First-principles data

1. anosovite-type Ta₃N₅: DD-RSH-CAM with spin-orbit coupling calculated E_g^dir − E_g (DD-RSH-CAM) 0.22 eV
2. TiMnSr₂O₅ [Ima2]: r2SCAN+U, with HSE06's ε∞ ε_s 37.6
3. Gd2Co5B4 [Fmmm]: r2SCAN, with independent particles extinction coefficient k of the film at 193 nm 1.86, refractive index n of the film at 193 nm 1.97, thickness giving an optical density (OD) of 3 at a wavelength of 193 nm 57 nm
4. LaBiTe [P4/nmm]: r2SCAN+rVV10 net magnetic moment μ 0.00 μB per atom
5. HfY₂S₅ [Pnma]: r2SCAN+rVV10 volume per atom 20.0 Å³/atom [experiment: volume 19.96 Å³/atom (diffraction)]
6. Hf₄CN₃ [R3̄m]: time-dependent LDA main EELS peak energy (TDDFT) 22.6 eV
7. Ca4Au5Ge3 [P-6m2]: DFT-r2SCAN formation enthalpy -0.75 eV per atom
8. GaCdAsS [Pca2₁]: DFT-r2SCAN mass density 5.02 g/cc, signed distance to the hull of all other phases (positive above) 20 meV/atom, E_coh per atom 3.04 eV per atom
9. Fe₇Sc₃B₂ [R3̄m], (011̄5) face: DFT-r2SCAN work function Φ 3.71 eV
10. perovskite NaSbO₃ [Pnma]: DFT-r2SCAN shear modulus of elasticity 107 GPa, Young's modulus 259 GPa
11. Nb₆Sr₁₄O₂₉ [P1]: DFT-HSE06 calculated bandgap 4.86 eV
12. Y2ZrO5 [Pnma]: DFT-r2SCAN bulk modulus B_0 159 GPa
13. InZnON [Pca2₁]: DFT-r2SCAN mass density 6.38 g/cc, signed distance to the hull of all other phases (positive above) 33 meV/atom, E_coh per atom 3.71 eV per atom
14. CaCu5-type Cu₅Y [P6/mmm], (213̄0) face: DFT-r2SCAN E_surf 1.60 J m⁻²
15. Ba3As2P [P-62m]: DFT-HSE06 calculated E_g (direct) 1.14 eV
16. Au₂CuLa₂ [Immm]: Meep, on r2SCAN wire-grid PER at 193 nm 18.2 dB, wire-grid transmission for the passed polarisation at 193 nm 28 %
17. NbCsOBr₄ [C2]: DFT-HSE06 calculated E_g (direct) 3.16 eV, mass density 3.76 g/cc, signed distance to the hull of all other phases (positive above) 10 meV/atom
18. InAgTeSe [Cc]: r2SCAN+rVV10 LTC in the direction of easiest heat flow at 300 K from the phonon Boltzmann equation at the r2SCAN level 1.02 W/(m K)
19. Ni4Al3Ge [R3]: DFT-r2SCAN spin polarization of the current (negative for minority spin) 0.00 %, minimum plasma energy ħω_p over all directions 4.02 eV, largest principal value of the plasma frequency tensor 4.23 eV, electron mean free path–resistivity product λρ_0 17.3 10⁻¹⁶ Ω m², ρ × λ (best axis) 16.0 10⁻¹⁶ Ω m², resistivity scaling figure of merit ρ_0 × λ (worst axis) 18.0 10⁻¹⁶ Ω m²
20. In₂TeS₅ [P1]: r2SCAN+rVV10 net magnetic moment μ 0.00 μB per atom
21. Bi₃Sn₁₀In₃ [P6̄2m]: r2SCAN+rVV10 formation enthalpy 0.18 eV per atom
22. PbLa2Br2 [P-3m1]: HSEsol calculated E_g (direct) 0.79 eV, calculated E_g (with SOC) 0.14 eV, mass density 6.04 g/cc, signed distance to the hull of all other phases (positive above) 22 meV/atom
23. Ba₃SeO₆ [R3̄]: HSEsol high-frequency dielectric constant ε_∞ 3.80, min ω_opt(Γ) 62 1/cm, ω_max(Γ) with LO–TO splitting 745 1/cm
24. GaZn₂CuTe₄ [I4̄2m]: r2SCAN's bands fitted to HSE06's (with spin-orbit coupling) HSE06 band gap of the underlying bands, including spin–orbit coupling 1.47 eV
25. Co₂₁B₆Sb₂ [Fm3̄m]: r2SCAN+DMFT at 600 K with a fixed double counting, paramagnetic, with an assumed rate for phonons dc resistivity ρ at T = 600 K (DMFT) 100 μΩ cm
26. Ru₂GeP [P2₁/m]: DFT-r2SCAN calculated bandgap 0.00 eV
27. Ca2MgWO6 [P21/c]: r2SCAN+rVV10 net magnetic moment μ 0.00 μB per atom
28. Ru₂LuP₂ [I4/mmm]: DFT-r2SCAN spin polarization of the current (negative for minority spin) 0.00 %, minimum plasma energy ħω_p over all directions 3.81 eV, largest principal value of the plasma frequency tensor 5.36 eV, electron mean free path–resistivity product λρ_0 15.9 10⁻¹⁶ Ω m², ρ × λ (best axis) 11.5 10⁻¹⁶ Ω m², resistivity scaling figure of merit ρ_0 × λ (worst axis) 19.6 10⁻¹⁶ Ω m²
29. AlGaCu₂S₄ [I4̄], temperature: 300: DFT-HSE06 κ_L along c at 300 K (HSE06, phonon BTE) 7.09 W/(m K)
30. BeY₂CaO₅ [Pna2₁]: PBE0 calculated E_g (direct) 6.52 eV, mass density 5.10 g/cc, signed distance to the hull of all other phases (positive above) 45 meV/atom
31. ZnTi₂Ge₃ [Amm2]: DFT-r2SCAN formation enthalpy -0.40 eV per atom
32. Y3Rh4Hg [R-3m], (11-23) surface: DFT-r2SCAN work function Φ 3.47 eV